rhombohedral GdAgS₂ in R3̄m, #166 was studied in HSE06, where its cell volume per atom equals 21.9 Å3/atom. Measurements on GdAgS2 (P21) find a volume of 22.65 Å³/atom (diffraction).
triclinic C₆H₁₈N₈O₆Se₂ in P1̄, #2 was studied in r2SCAN+D3(BJ), where its mass density equals 2.070 g/cm^3, its average nearest-neighbor distance equals 1.119 angstrom, its unit cell dimension a equals 6.949 angstrom, its unit cell dimension b equals 7.146 angstrom, its c equals 7.951 angstrom and its average distance from the Se site to the atoms in its nearest-neighbour shell equals 1.834 angstrom.